First-principles data

Crystal & Symmetry & System & observed & Functional & Remark & Mean atomic volume [Å³ per atom] \\
\hline
Zr2S3Se & P-3m1 & - & - & GFN1-xTB (tight binding) & doubtful: it relaxed to a cell whose proportions differ from the given one's by over 8% & 21.8 \\
ordered Sc$_{0.5}$In$_{0.5}$N & P3m1 & -2% biaxial strain in the (0001) plane & - & DFT-PBEsol & - & 14.5 \\
Fe$_{3}$Co$_{3}$PtNi$_{5}$ & Pm & +1.2% uniaxial strain along [001] & - & PET-OMat-S (machine-learned potential) & - & 11.5 \\
TaGeSi & Fdd2 & - & - & DFT-PBEsol & - & 15.1 \\
CoNiSi$_{2}$ & P2$_{1}$ & - & - & DFT-PBE & - & 11.1 \\
MnPdPt2 & P4mm & - & - & DFT-PBE & - & 15.2 \\
NbMnCoIn & F-43m & - & - & SevenNet-l3i5 (machine-learned potential) & - & 14.8 \\
Cu$_{2}$NiSe$_{3}$ & P-6m2 & - & - & SevenNet-l3i5 (machine-learned potential) & - & 19.6 \\
antiperovskite Sc$_{3}$InC & - & - & - & DFT-PBEsol & - & 18.3 \\
LiPd$_{2}$FeO$_{4}$ & C2/m & - & - & DFT-PBEsol & - & 10.1 \\
SrV$_{2}$P$_{2}$O$_{10}$ & Fdd2 & - & volume = 11.50 Å³/atom (293 K, diffraction) & PBE+U & - & 11.9 \\
PtNi3Si4 & Pm & +3% uniaxial strain along [010] & - & CHGNet 0.3.0 (machine-learned potential) & - & 13.1 \\
2H-WSe2 & P63/mmc & +3% uniaxial strain along [11-20] & unstrained WSe2 (P63/mmc): volume = 20.15 Å³/atom (diffraction) & PBE+D3(BJ) & - & 20.3 \\
NaLiBa2Sb2 & P-62m & - & - & PET-OMat-S (machine-learned potential) & - & 34.4 \\
ordered In$_{0.5}$Al$_{0.5}$P$_{0.5}$Sb$_{0.5}$ & Pmm2 & +2% biaxial strain in the (001) plane & - & revPBE+D3(BJ) & - & 27.0 \\
ordered Sn$_{0.5}$Ge$_{0.5}$O & P4/nmm & - & - & rev-vdW-DF2 & - & 16.0 \\